First-principles data

1. Ba₂BiAsO₆ (space group Fm3̄m): DFT (PBEsol) mean electronic relative permittivity 5.859, long-wavelength refractive index (mean over directions) 2.421, birefringence (extraordinary less ordinary index) 0.000
2. MgNbFeAl (space group F4̄3m): DFT (PBEsol) (remark: doubtful) mean electronic relative permittivity 32.00, long-wavelength refractive index (mean over directions) 5.657
3. In₄P₃As (space group R3m): r2SCAN meta-GGA (remark: doubtful) mean electronic relative permittivity 10.37, long-wavelength refractive index (mean over directions) 3.220
4. Zn₃Se₂Te (space group I4̄m2): DFT (PBEsol) (remark: doubtful) mean electronic relative permittivity 8.155, long-wavelength refractive index (mean over directions) 2.856
5. RbTe (space group Pbam), +0.8% uniaxial strain along [100]: DFT (PBEsol) (remark: doubtful) mean electronic relative permittivity 6.760, long-wavelength refractive index (mean over directions) 2.600
6. B6Bi (space group R-3m): DFT (PBEsol) (remark: doubtful) mean electronic relative permittivity 9.947, long-wavelength refractive index (mean over directions) 3.154
7. Sr₂IrH₅ (space group I4mm): DFT (PBEsol) (remark: doubtful) mean electronic relative permittivity 7.960, long-wavelength refractive index (mean over directions) 2.821
8. Fr₂SnH₆ (space group P3̄m1): DFT (PBEsol) (remark: doubtful) mean electronic relative permittivity 4.177, long-wavelength refractive index (mean over directions) 2.044
9. Ga₂TaSbO₈ (space group Cmmm): AK13 mean electronic relative permittivity 4.206, long-wavelength refractive index (mean over directions) 2.051
10. Na2HgSnSe4 (space group I-42m): HLE16 mean electronic relative permittivity 6.035, long-wavelength refractive index (mean over directions) 2.457
11. In₂Ge₂O₇ (space group P4₃2₁2), constrained to the Y₂Ge₂O₇ lattice: DFT (PBEsol) (remark: doubtful) mean electronic relative permittivity 4.605, long-wavelength refractive index (mean over directions) 2.146
12. Ca3OTe2 (space group P-3m1): DFT (PBEsol) (remark: doubtful) mean electronic relative permittivity 6.843, long-wavelength refractive index (mean over directions) 2.616
13. NaBaHgBi (space group F4̄3m): DFT (PBEsol) (remark: doubtful) mean electronic relative permittivity 25.25, long-wavelength refractive index (mean over directions) 5.025
14. vacancy-ordered double perovskite Cs₂PtCl₆, uniaxial strain ∥ [110]: +1.6%: DFT-LDA mean electronic relative permittivity 3.272, long-wavelength refractive index (mean over directions) 1.809 [expt.: Cs2PtCl6 (Fm-3m): refractive index 1.757 (on a powder)]
15. Al₂Si₂O₇ (space group P2₁/m): EV93 mean electronic relative permittivity 2.876, long-wavelength refractive index (mean over directions) 1.696 [expt.: Al2Si2O7 (high-pressure phase): refractive index 1.757 (at 589 nm, mean index, synthesised above about 100 kbar, possible OH content)]
16. AgBSe₂ (space group I4̄2d): EV93 mean electronic relative permittivity 8.356, long-wavelength refractive index (mean over directions) 2.891
17. NaSbO3 (space group Cmcm): DFT (PBEsol) (remark: doubtful) mean electronic relative permittivity 4.438, long-wavelength refractive index (mean over directions) 2.107 [expt.: NaSbO3 (R-3): refractive index 1.75 (powder, commercial grade, about 95% pure)]
18. Ag₂PdF₃Br (space group Amm2): DFT (PBEsol) (remark: doubtful) mean electronic relative permittivity 4.846, long-wavelength refractive index (mean over directions) 2.201
19. BeCdHgS₃ (space group P3m1): DFT (PBEsol) (remark: doubtful) mean electronic relative permittivity 7.401, long-wavelength refractive index (mean over directions) 2.720
20. Cd₅SeTe₄ (space group I4̄): DFT (PBEsol) (remark: doubtful) mean electronic relative permittivity 9.479, long-wavelength refractive index (mean over directions) 3.079
21. cubic SrTiO₃, ε_biax = -2.4% in the (111) plane: DFT (PBEsol) mean electronic relative permittivity 6.283, long-wavelength refractive index (mean over directions) 2.506, birefringence (extraordinary less ordinary index) 0.024 [expt.: unstrained SrTiO3 (Pm-3m): refractive index 2.49; unstrained SrTiO3 (cubic perovskite, Pm-3m): electronic permittivity 5.1 (single crystal, ellipsometry); unstrained SrTiO3 (phase not stated): size of the birefringence 0.0024 (single crystal, fully 18O-substituted, approximate low-temperature maximum, under 1.40 kV/cm along [110], rotating analyzer)]
22. PbCd2SSe2 (space group Imm2): DFT (PBEsol) (remark: doubtful) mean electronic relative permittivity 7.529, long-wavelength refractive index (mean over directions) 2.744
23. Cs2TiWN4 (space group I-4): DFT (PBEsol) mean electronic relative permittivity 7.618, long-wavelength refractive index (mean over directions) 2.760
24. BaSrAgAs (space group F4̄3m): DFT (PBEsol) (remark: doubtful) mean electronic relative permittivity 33.72, long-wavelength refractive index (mean over directions) 5.806